At the HSE06 level, tetragonal HgInAlSiAs4 (I-4) shows an atomic volume of 24.7 Å3/atom.
According to HSE06, of the electrons alone, at long wavelengths, GdLuGaAlO6 (I41/a) has a n_max − n_min of 0.009 and an index of refraction of 1.891.
At the r2SCAN+rVV10 level, orthorhombic MgF2 (Pnma) shows an atomic volume of 11.3 Å3/atom. As measured, MgF2 (P42/mnm) has a volume of 10.88 Å³/atom (diffraction).
At the PBE0 level, LiTl11Pa4F32 (P1) shows a magnetic moment per atom of 0.00 μB per atom.
At the PBEsol level, orthorhombic NbSi2 (Ccce) shows a density ρ of 5.74 g/cm3, an energy relative to competing phases of 9 meV per atom and a DOS at the Fermi level of 0.38 per eV per atom. When NbSi2 (C40, P6222) is measured, the density is 5.72 g/cm³ (X-ray density).
According to r2SCAN+U, monoclinic LiVO3 (P2_1/c) has an atomic volume of 11.8 Å3/atom.
At the r2SCAN level, rhombohedral Na3BO3 (R-3c) shows a magnetic moment per atom of 0.00 μB per atom.
At the r2SCAN level, tetragonal Zr8O7NS8 (P-4m2) shows an atomic volume of 13.9 Å3/atom.
According to r2SCAN+U, monoclinic Zn11Fe6Ti6O32 (C2/m) has a bulk modulus K of 171 GPa.
According to r2SCAN, Hf3In2C2 (R-3m) has a magnetic moment per atom of 0.00 μB per atom.
According to r2SCAN, hexagonal Pr4Ni25 (P6_3/mmc) has a density ρ of 8.81 g/cm3, an energy relative to competing phases of 40 meV per atom and a DOS at the Fermi level of 0.80 per eV per atom.
According to HSE06, RaGe4O9 (P-6c2) has a calculated E_g of 4.77 eV.
According to MS2, rhombohedral Ca4TiSn3O12 (R-3) has a magnetic moment per atom of 0.00 μB per atom.
At the r2SCAN+rVV10 level, monoclinic Al2Te2Se (Cc) shows an atomic volume of 29.9 Å3/atom.
At the r2SCAN+rVV10 level, trigonal Ga2AlGe3As3O18 (P321) shows a density ρ of 6.15 g/cm3, an energy relative to competing phases of 116 meV per atom and a cohesive energy (E_coh) of 4.83 eV/atom.
According to r2SCAN, cubic Pd6InSnB (F-43m) has an atomic volume of 15.2 Å3/atom.
According to RPA, on RPBE's structures, NiAs-type PtBi (11-20) (sites: 2) has an E_ads(H) from the RPA of -0.30 eV, a ΔE_ads of CO at the RPA level of -0.74 eV and a RPA adsorption energy of H relative to that of CO of 0.44 eV.
At the r2SCAN level, monoclinic HfTi5Cr6C9 (Cm) shows a density ρ of 6.14 g/cm3, an energy relative to competing phases of 36 meV per atom, a cohesive energy (E_coh) of 6.21 eV/atom and a DOS at the Fermi level of 0.22 per eV per atom.
At the r2SCAN level, hexagonal Zr5InBi3 (P6_3/mcm) shows an atomic volume of 23.1 Å3/atom.
According to r2SCAN+rVV10, orthorhombic SrCaGe (102) (Pnma) has a surface energy σ of 0.87 J/m^2.
According to r2SCAN, Ti2Bi2N (P-3m1) has a bulk modulus K of 53 GPa.
According to r2SCAN, monoclinic Sr3Cu4Tc2O5S4 (C2/m) has a maximum magnetic moment on an individual atom of 1.55 μ_B, a μ_0M of 0.00 T and a lowest energy among non-FM spin configurations, referenced to FM of -139 meV per magnetic atom.
At the r2SCAN level, a neutral O vacancy in Ca2AlAsO6 (P21/c) (O-rich) shows a formation enthalpy of 4.31 eV.
At the r2SCAN+rVV10 level, cubic RhPSe (P2_13) shows a shear modulus of elasticity of 106 GPa and a modulus of elasticity of 263 GPa.